Computed values

## Ce3 Ge4 Li4 in No. 71
r²SCAN results
volume: 20 Å³ per atom
observed: volume = 20.66 Å³/atom (200 K, diffraction)

## Au3 Ca2 Ga5 in No. 72
r²SCAN results
volume: 20 Å³ per atom

## Ir7 Mn1 in No. 225
r²SCAN results
volume: 14 Å³ per atom

## F10 Mn3 in No. 2
r²SCAN+U results
volume: 15 Å³ per atom

## CaNi2(PO4)2 in C2/c
r²SCAN+U results
volume: 12 Å³ per atom

## Au3 Sb1 Te1 in No. 160
r²SCAN+rVV10 results
volume: 27 Å³ per atom

## Ni5RuZn6 in Cmmm
r²SCAN results
volume: 12 Å³ per atom

## Ag13 Pd2 in No. 2
r²SCAN results
volume: 17 Å³ per atom

## Al3 Y2 Zn4 in No. 64
r²SCAN results
volume: 18 Å³ per atom

## Nb3 Sn2 V3 in No. 25
r²SCAN results
volume: 17 Å³ per atom

## Fe1 Ga1 Mn2 N1 in No. 12
r²SCAN results
volume: 12 Å³ per atom

## Ag4 Hf1 Se4 in No. 121
r²SCAN+rVV10 results
volume: 25 Å³ per atom

## Rb4GeSiS6 in Cm
r²SCAN+rVV10 results
volume: 29 Å³ per atom

## C₁₃H₁₃ClN₄O₇ in No. 2
r²SCAN+rVV10 results
volume: 10 Å³ per atom

## Al3 Ca1 O7 Y1 in No. 35
r²SCAN results
volume: 12 Å³ per atom

## Ag1 F4 Rh1 in No. 15
r²SCAN results
volume: 14 Å³ per atom

## Bi1 Ga4 In1 in No. 191
r²SCAN results
volume: 23 Å³ per atom

## Ba3 O9 Pu1 Ti2 in No. 164
r²SCAN+U results
volume: 14 Å³ per atom

## Ag2PbIrCl8 in P2/m
r²SCAN+rVV10 results
volume: 24 Å³ per atom

## As2 Ba1 Cu1 in No. 63
r²SCAN results
volume: 23 Å³ per atom

## V8 Zn1 in No. 139
r²SCAN results
volume: 13 Å³ per atom

## Ni2PdPt3 in P4/mmm
r²SCAN results
volume: 14 Å³ per atom

## Y6Pt2Te3Se in C2/m
r²SCAN+rVV10 results
volume: 27 Å³ per atom

## Fe1 Rh2 Sc1 in No. 123
r²SCAN results
volume: 15 Å³ per atom

## CdC5ONH5Cl2 in C2/c
r²SCAN+rVV10 results
volume: 12 Å³ per atom
observed: volume = 12.86 Å³/atom (293 K, diffraction)

## TlNiGaO4 in Imma
r²SCAN+U results
volume: 12 Å³ per atom

## Ca1 F8 Li2 Nb1 in No. 82
r²SCAN results
volume: 11 Å³ per atom

## Ni4PdPt5 in Pmmm
r²SCAN results
volume: 14 Å³ per atom

## B3 Cr1 V1 in No. 63
r²SCAN results
volume: 8 Å³ per atom

## Hf5Ru6Ga in Immm
r²SCAN results
volume: 16 Å³ per atom

## Y3RhZn2 in Cmmm
r²SCAN results
volume: 22 Å³ per atom

## Dy4Zn5Ge6 in Cmc21
r²SCAN results
volume: 20 Å³ per atom